Simulation summary

r²SCAN predicts that BiAlO3 in P63/mmc has a mean atomic volume of 12.8 Å³/atom.
PET-OMat-S (machine-learned potential) predicts that Cd₂ZnTe₃ in #119 has a mean atomic volume of 34.0 Å³/atom.
PET-OMat-S (machine-learned potential) predicts that CuIn₂ in #164 has a mean atomic volume of 21.0 Å³/atom.
As measured, MoN (P63mc) has a volume of 10.01 Å³/atom (diffraction). PW91 gives NiAs-type MoN a mean atomic volume of 10.1 Å³/atom.
PBEsol predicts that Ba₂SnTiO₆ in #225 has a mean atomic volume of 13.4 Å³/atom.
PET-MAD-S 1.6 (machine-learned potential) predicts that AuCuSn₂ in #164 (-0.8% biaxial strain in the (10-10) plane) has a mean atomic volume of 20.6 Å³/atom.
PBEsol predicts that Ge2TeSe in R3m (-3% biaxial strain in the (0001) plane) has a mean atomic volume of 23.3 Å³/atom.
LDA predicts that CdSnO₂ in #129 has a mean atomic volume of 15.5 Å³/atom.
PET-OMat-S (machine-learned potential) gives Y5N3P2 in R-3m a mean atomic volume of 17.6 Å³/atom.
PET-MAD-S 1.6 (machine-learned potential) predicts that Ag₂CuSn in #156 (at 5 GPa) has a mean atomic volume of 17.1 Å³/atom.
In experiments on MnSi (P213), the volume is 11.84 Å³/atom (diffraction). PBEsol predicts that B20 MnSi has a mean atomic volume of 11.2 Å³/atom.
In experiments on Mg2Ni (P6222), the volume is 17.25 Å³/atom (diffraction). LDA predicts that Mg₂Ni in #140 has a mean atomic volume of 16.1 Å³/atom.
PBE gives TaCr₆Sn₂Ge₄ in #191 a mean atomic volume of 15.0 Å³/atom.
Measurements on TiO2 (I41/amd) find a volume of 11.36 Å³/atom (diffraction). PBEsol+U predicts that TiO₂ (anatase) has a mean atomic volume of 11.5 Å³/atom.
PBE predicts that ordered HgS₀.₅Se₀.₂₅Te₀.₂₅ in #47 has a mean atomic volume of 24.4 Å³/atom.
GFN1-xTB (tight binding) gives GaAl₆PAs₆ in #8 a mean atomic volume of 21.9 Å³/atom.
GFN1-xTB (tight binding) predicts that GaIn₅N₆ in #156 (-1.2% uniaxial strain along [0001]) has a mean atomic volume of 16.5 Å³/atom.
SevenNet-l3i5 (machine-learned potential) gives Ni2PdCuSn4 in P2/m a mean atomic volume of 18.7 Å³/atom.
When SiC (24-layer polytype, R3m) at ambient pressure is measured, the volume is 10.37 Å³/atom (diffraction). GFN1-xTB (tight binding) gives 24R-SiC (at 4 GPa) a mean atomic volume of 11.1 Å³/atom.
PET-OMAD-S (machine-learned potential) predicts that KNaMg2As2 in P4mm (+1.5% biaxial strain in the (100) plane) has a mean atomic volume of 25.4 Å³/atom.
LDA gives ordered Sn₀.₅Ge₀.₅Pb₃ in #111 a mean atomic volume of 36.9 Å³/atom.
In experiments on SiO2 (C2221), the volume is 15.08 Å³/atom (diffraction). PBE gives orthorhombic tridymite (SiO₂) in #20 a mean atomic volume of 15.7 Å³/atom.
PBE gives HfZr4TiN6 in Cm a mean atomic volume of 11.7 Å³/atom.
Experiment gives unstrained LiTaO3 (R3c) a volume of 10.56 Å³/atom (diffraction). PET-OMAD-S (machine-learned potential) predicts that ferroelectric LiTaO₃ in #161 (+2.4% biaxial strain in the (11-20) plane) has a mean atomic volume of 10.9 Å³/atom.
PBEsol predicts that Pb₂LaNbO₆ in #123 has a mean atomic volume of 15.9 Å³/atom.
PBE gives ordered Ge₀.₁₂₅Sn₀.₈₇₅ in #215 a mean atomic volume of 35.2 Å³/atom.
As measured, HgAs2O6 (P-31m) has a volume of 11.28 Å³/atom (293 K, diffraction). PBE gives HgAs₂O₆ in #162 a mean atomic volume of 12.1 Å³/atom.
PBE gives Li₂MgMn₃O₈ in #166 a mean atomic volume of 10.1 Å³/atom.
PBE+D3(BJ) predicts that SnPtS3Se in P3m1 (-1.6% biaxial strain in the (0001) plane) has a mean atomic volume of 20.9 Å³/atom.
MACE-MPA-0 (machine-learned potential) predicts that RhCo₂Pt₃ in #123 (+1% uniaxial strain along [100]) has a mean atomic volume of 14.1 Å³/atom.
PBE+D3(BJ) predicts that 4H-SnS₂ has a mean atomic volume of 22.6 Å³/atom.
GFN1-xTB (tight binding) gives ordered Sn₀.₂Si₀.₈C in #119 (at 15 GPa) a mean atomic volume of 10.9 Å³/atom.